First-principles data

Formula & Space group & System & Functional & Remark & Atomic volume [A^3/atom] & experiment \\
\hline
CaFeO2 & P4/mmm & - & PW91+U & doubtful & 12.8 & volume = 12.69 Å³/atom (diffraction) \\
rutile VO2 & P42/mnm & -0.5% biaxial strain in the (001) plane & PET-OMAD-S (machine-learned potential) & - & 9.4 & unstrained VO2 (P42/mnm): volume = 9.77 Å³/atom (diffraction) \\